DFT results

- NaMg4Sc (F-43m): SevenNet-0 (machine-learned potential) shear modulus (Hill average) 13.69 GPa, Young's modulus (Hill average) 36.40 GPa, elastic constant C11 53.09 GPa, elastic constant C12 26.77 GPa, elastic constant C44 14.05 GPa, Poisson's ratio (Hill average) 0.329
- HfNbTiO<sub>6</sub> (hafnium niobium titanium oxide) (#44): PBE volume 10.3 Å³ per atom
- indium(II) sulfide (#58), starting from the P21/c structure: r2SCAN theoretical band gap 1.83 eV [experimental value: band gap 2.07 eV (β, orthorhombic, indirect)]
- HfNbTi<sub>2</sub>Si<sub>4</sub> (hafnium niobium titanium silicide) (#47), under 5 GPa: r2SCAN lattice constant a 3.611 Å, lattice constant b 4.407 Å, lattice constant c 7.539 Å, density 6.635 g/cm³, mean distance to the nearest neighbour 2.584 Å, shortest distance from Si to its first shell of neighbours 2.550 Å
- HfZr<sub>2</sub>TiSi<sub>8</sub> (hafnium zirconium titanium silicide) (#8): PBEsol formation energy -0.70 eV per atom
- RuCo<sub>3</sub>Si<sub>8</sub> (ruthenium cobalt silicide) (#166), under 4 GPa: r2SCAN volume 12.8 Å³ per atom
- IrPdSi2 (Pmc21): rSCAN (remark: doubtful: it includes the strain energy of another functional's geometry) formation energy -0.64 eV per atom
- delafossite PdCoO2 (R-3m), +2% biaxial strain in the (0001) plane: LDA volume 10.1 Å³ per atom
- Pd-Ag-Ru compound Pd<sub>2</sub>AgRu (#225): PET-OMat-S (machine-learned potential) (remark: without LO-TO splitting) highest zone-center phonon frequency 175 cm⁻¹
- K<sub>4</sub>ZnP<sub>2</sub> (potassium zinc phosphide) (#166), (0001) biaxial strain, ε = -0.5%: PBE volume 33.9 Å³ per atom [experimental value: unstrained K4ZnP2 (R-3m): volume 34.53 Å³/atom (diffraction)]
- GaBP2 (R3m), +1% uniaxial strain along [0001]: LDA lowest optical phonon at the zone centre (negative if imaginary) 123.3 cm⁻¹
- V5B2Si (I4/mcm): SCAN density of states within about 0.4 eV of the Fermi level 0.428 states/eV per atom